Q: What does PBE+U give for monoclinic CdMn2Te4Zn (space group Cm)?
A: The electron effective mass is 0.10 m0.

Task: estimate the DFT-LDA result for trigonal Cd2SSe (space group P3m1).
Answer: electron effective mass 0.06 m0

Q: What does mBJ give for triclinic Ag3O4V (space group P-1) (under biaxial strain of +3% in the (001) plane) (remark: doubtful)?
A: The electron effective mass is 1.74 m0.

Task: estimate the GGA-PBEsol result for orthorhombic Mn2SSe (space group C222).
Answer: electron effective mass 1.14 m0

Task: estimate the GGA-PBEsol result for rhombohedral AlAs6Ga5 (space group R3).
Answer: electron effective mass 0.05 m0

Q: What does PW91 give for tetragonal Au8O3S (space group P-42m) (under biaxial strain of -1.6% in the (001) plane)?
A: The electron effective mass is 0.60 m0.

Q: What does GFN1-xTB (tight binding) give for 27R-CSi (-0.8% [11-20] uniaxial strain) (remark: doubtful)?
A: The electron effective mass is 0.57 m0.
Experiment gives unstrained CSi (6H, P63mc) an electron mass of 0.61 m_e.

Task: estimate the optB88-vdW result for scheelite-type AgTcO4 (space group I41/a) (+1% uniaxial strain along [001]).
Answer: electron effective mass 1.06 m0

Task: estimate the GGA-PBEsol result for rhombohedral AgNa7O4 (space group R-3m).
Answer: electron effective mass 0.46 m0

Task: estimate the GGA-PBE result for monoclinic LaO6Sn2Ta (space group C2/m).
Answer: electron effective mass 0.41 m0

Q: What does GGA-PBEsol give for alpha-Ga2O3 (space group R-3c) (+1.6% biaxial strain in (0001), no Poisson relaxation)?
A: The electron effective mass is 0.21 m0.
Experiment gives Ga2O3 (alpha (corundum, rhombohedral), R-3c) an electron mass of 0.297 m_e (film, in the basal plane, infrared ellipsometry).

Task: estimate the GGA-PBE result for orthorhombic Cd2MgO6Zn3 (space group C222) (+1% biaxial strain in (010), no Poisson relaxation).
Answer: electron effective mass 0.12 m0